DFT results

tetragonal Mn2GaGe in P4/mmm, tetragonal | r²SCAN | bulk modulus: 78 GPa
TaAs in I41md | r²SCAN | bulk modulus: 188 GPa
ScNi2Si3 in I4/mmm | r²SCAN | bulk modulus: 150 GPa
CaAl2Si2-type BaMg2As2 | r²SCAN | bulk modulus: 49 GPa
tetragonal FeIr4 in I4/m, tetragonal | r²SCAN | bulk modulus: 320 GPa
monoclinic Mg4SiS6 in Cc, monoclinic | r²SCAN | bulk modulus: 41 GPa
cubic Fe5Co24 in I-43m, cubic | r²SCAN | bulk modulus: 210 GPa
Ba3CrO6 in Cmc21 | r²SCAN | bulk modulus: 37 GPa
tetragonal MgHgSe2 in I-42d, tetragonal | r2SCAN+rVV10 | bulk modulus: 52 GPa
cubic In4SbAs3 in P-43m, cubic | r2SCAN+rVV10 | bulk modulus: 56 GPa
trigonal Sr3P6O6N8 in P-3, trigonal | r²SCAN | bulk modulus: 95 GPa
tetragonal Ag2BeSnSe4 in I-4, tetragonal | r²SCAN | bulk modulus: 56 GPa
vaterite-type GdBO3 in C2/c, monoclinic | r²SCAN | bulk modulus: 171 GPa [measured: GdBO3 (monoclinic pseudo-vaterite, C2/c): bulk modulus = 170 GPa (nanostructure, 300 K, synchrotron powder XRD in diamond anvil cell)]
tetragonal CaN2 in I4/mmm, tetragonal | r²SCAN | bulk modulus: 87 GPa [measured: bulk modulus = 89 GPa (298 K, synchrotron powder XRD in a diamond-anvil cell)]
monoclinic Ca2LaRuO6 in Pc, monoclinic | r2SCAN+rVV10 | bulk modulus: 145 GPa
Ni2SnGe in Pbcm | r²SCAN | bulk modulus: 130 GPa
TiTaN in P4/nmm | r²SCAN | bulk modulus: 246 GPa
tetragonal Ag2MgGeTe4 in I-42m, tetragonal | r²SCAN | bulk modulus: 42 GPa
Ag3NiF6 in P21/c | r2SCAN+U | bulk modulus: 78 GPa
B20 CoSi | r²SCAN | bulk modulus: 247 GPa [measured: bulk modulus = 207 GPa]
orthorhombic As2S5 in Fdd2, orthorhombic | r2SCAN+rVV10 | bulk modulus: 15 GPa
Co3GeSe5 in P2/m | r²SCAN | bulk modulus: 113 GPa
monoclinic Ti3Nb2Mo in P2_1/m, monoclinic | r²SCAN | bulk modulus: 152 GPa
tetragonal Ba3Sn2O7 in I4/mmm, tetragonal | r²SCAN | bulk modulus: 125 GPa
orthorhombic SrLaAu3 in Cmcm, orthorhombic | r²SCAN | bulk modulus: 61 GPa
rock-salt ScSb in Fm-3m, cubic | PBEsol | bulk modulus: 73 GPa [measured: bulk modulus = 58 GPa]
trigonal Mn4Fe2Ga3 in P-3m1, trigonal | r²SCAN | bulk modulus: 98 GPa
KBBr3 in P21/c | r²SCAN | bulk modulus: 12 GPa
CoGa4Al in I4/mcm | PBEsol | bulk modulus: 101 GPa
rhombohedral Ba3Sb2O8 in R-3m, rhombohedral | r²SCAN | bulk modulus: 73 GPa
monoclinic Ta2Cr3B4 in P2_1/c, monoclinic | r²SCAN | bulk modulus: 308 GPa
orthorhombic LiLa4NiO8 in Cmmm, orthorhombic | r2SCAN+U | bulk modulus: 148 GPa